{"compound": "SnSiO4", "space_group": "Ima2", "method": "MACE-MPA-0 (machine-learned potential)", "lowest optical phonon at the zone centre (negative if imaginary) [cm⁻¹]": -124.2}
{"compound": "CoAl", "space_group": "P63/mmc", "method": "DFT-LDA", "net magnetic moment [μB per atom]": 0.05}
{"compound": "ZnCdS2", "space_group": "P3m1", "method": "GGA-PBE", "hole mass (harmonic mean over directions) [m_e]": 0.380, "shear modulus (Hill average) [GPa]": 22.36, "Young's modulus (Hill average) [GPa]": 59.51, "elastic constant C11 [GPa]": 86.43, "elastic constant C12 [GPa]": 43.90}
{"compound": "cubic perovskite TiCdO3", "method": "SevenNet-0 (machine-learned potential)", "volume [Å³ per atom]": 11.7, "experiment": "volume 10.55 Å³/atom (diffraction)"}
{"compound": "AgCu5Sn2", "space_group": "Pm", "system": "-0.5% biaxial strain in the (001) plane", "method": "DFT-LDA", "longest distance from Sn to its first shell of neighbours [Å]": 2.930, "strain normal to the (001) plane [%]": 0.699}
{"compound": "Mo4S3Se4Te", "space_group": "Cm", "method": "r²SCAN+D3(BJ)", "shortest distance from Se to its first shell of neighbours [Å]": 2.517, "longest distance from Se to its first shell of neighbours [Å]": 2.532}
{"compound": "B5P3As2", "space_group": "R3m", "system": "under biaxial strain of +3% in the (0001) plane, other dimensions fixed", "method": "SCAN", "hole mass (harmonic mean over directions) [m_e]": 0.268, "energy relative to the unstrained cell [meV/atom]": 28.00, "mean in-plane stress, positive in tension [GPa]": 11.45}
{"compound": "MnP-type PtSi", "system": "ε_biax = +2% in the (001) plane", "method": "GGA-PBEsol", "lattice constant a [Å]": 5.696, "lattice constant b [Å]": 3.679, "lattice constant c [Å]": 5.804, "density [g/cm³]": 12.18, "mean distance to the nearest neighbour [Å]": 2.426, "shortest distance from Pt to its first shell of neighbours [Å]": 2.426, "experiment": "PtSi (Pnma): a = 5.61, b = 3.6, c = 5.95 Å (powder, X-ray diffraction, on the paper's own axes); unstrained PtSi (Pnma): density 12.4 g/cm³ (300 K)"}
{"compound": "Ru5Ir", "space_group": "R32", "system": "-3% uniaxial strain along [11-20]", "method": "MACE-MPA-0 (machine-learned potential)", "energy relative to the unstrained cell [meV/atom]": 25.52, "uniaxial stress, positive in tension [GPa]": -19.36}
{"compound": "Ga3AlPAs3", "space_group": "Cm", "method": "AM05", "volume [Å³ per atom]": 22.5}
{"compound": "AlGaMn2", "space_group": "Pmmm", "system": "ferromagnetic configuration", "method": "GGA-PBE", "net magnetic moment [μB per atom]": 1.20}
{"compound": "Mo3WN4", "space_group": "C2/m", "system": "ε_biax = -1.2% in the (100) plane", "method": "PET-MAD-S 1.6 (machine-learned potential)", "energy relative to the unstrained cell [meV/atom]": 4.855, "mean in-plane stress, positive in tension [GPa]": -6.518}
{"compound": "AuPtTi2", "space_group": "P4/mmm", "method": "PET-OMat-S (machine-learned potential)", "volume [Å³ per atom]": 16.2}
{"compound": "ZnCoO2", "space_group": "P3m1", "method": "rigid-ion Morse (force field)", "remark": "not the ground state", "bulk modulus [GPa]": 133}
{"compound": "Pd3IrSi4", "space_group": "Pm", "system": "in the IrNi3Si4 lattice", "method": "GGA-PBE", "mean distance to the nearest neighbour [Å]": 2.354, "mean distance from the Pd site to its 10 nearest neighbours [Å]": 2.546}
{"compound": "1T-HfSe2", "space_group": "P-3m1", "system": "-2% biaxial strain in the (0001) plane", "method": "r²SCAN+rVV10", "energy relative to the unstrained cell [meV/atom]": 10.10, "mean in-plane stress, positive in tension [GPa]": -3.236}
{"compound": "Ta3WO8", "space_group": "Cmmm", "method": "GGA-PBEsol", "density of states within about 0.4 eV of the Fermi level [states/eV per atom]": 0.420}
{"compound": "MoSeTe", "space_group": "P-6m2", "system": "P-6m2 site ordering, fraction of unlike pairs = 0%", "method": "PET-OMat-S+D3(BJ) (machine-learned potential)", "volume [Å³ per atom]": 21.8}
{"compound": "HfOS", "space_group": "F-43m", "method": "r2SCAN meta-GGA", "computed band gap [eV]": 1.65}
{"compound": "HfZr2TiN4", "space_group": "C2/m", "method": "SCAN", "remark": "doubtful: it includes the strain energy of another functional's geometry", "formation energy [eV per atom]": -1.97}
{"compound": "GeS2", "space_group": "Ibam", "system": "in the SiS2 lattice", "method": "r²SCAN+D3(BJ)", "lowest optical phonon at the zone centre (negative if imaginary) [cm⁻¹]": 93.10}
{"compound": "CoPt2MnB2", "space_group": "Cm", "method": "GGA-PBEsol", "formation energy [eV per atom]": -0.17}
{"compound": "Sn2ScKO6", "space_group": "Amm2", "method": "SevenNet-0+D3(BJ) (machine-learned potential)", "remark": "without LO-TO splitting", "highest zone-center phonon frequency [cm⁻¹]": 753}
{"compound": "body-centered cubic Nb", "method": "DFT-LDA", "bulk modulus [GPa]": 191, "experiment": "bulk modulus 170.2 GPa (bcc)"}
{"compound": "ZnMgGe2O6", "space_group": "R3", "method": "SevenNet-0+D3(BJ) (machine-learned potential)", "formation energy [eV per atom]": -1.97}
{"compound": "PbAl2BaO6", "space_group": "R32", "system": "at p = 4.5 GPa", "method": "GGA-PBE", "lattice constant a [Å]": 5.415, "lattice constant c [Å]": 13.42, "density [g/cm³]": 7.230, "mean distance to the nearest neighbour [Å]": 2.027, "mean distance from the Pb site to its 3 nearest neighbours [Å]": 2.226}
{"compound": "AlInN2", "space_group": "R-3m", "system": "ε_biax = -0.5% in the (0001) plane", "method": "GGA-PBEsol", "lowest optical phonon at the zone centre (negative if imaginary) [cm⁻¹]": 186.4, "mean electronic relative permittivity": 7.293}
{"compound": "Al6CuRu", "space_group": "P-6m2", "system": "at p = 2.5 GPa", "method": "GGA-PBE", "remark": "doubtful", "density of states within about 0.2 eV of the Fermi level [states/eV per atom]": 0.369}
{"compound": "CsCl-type CdLa", "method": "SevenNet-0 (machine-learned potential)", "remark": "without LO-TO splitting", "highest zone-center phonon frequency [cm⁻¹]": 59}
{"compound": "Co3RuGeSi3", "space_group": "R3", "method": "DFT-LDA", "density of states within about 0.2 eV of the Fermi level [states/eV per atom]": 0.713, "spin polarisation near the Fermi level [%]": -18.61, "largest spin moment on one atom [μB]": 0.181}
{"compound": "Ge3SiO8", "space_group": "P2", "system": "+0.5% biaxial strain in the (001) plane", "method": "PET-OMat-S (machine-learned potential)", "energy relative to the unstrained cell [meV/atom]": 0.612, "mean in-plane stress, positive in tension [GPa]": 2.123}
{"compound": "CdSiSe2", "space_group": "P-6m2", "system": "-1% uniaxial strain along [0001]", "method": "rev-vdW-DF2", "mean transverse strain [%]": 0.337}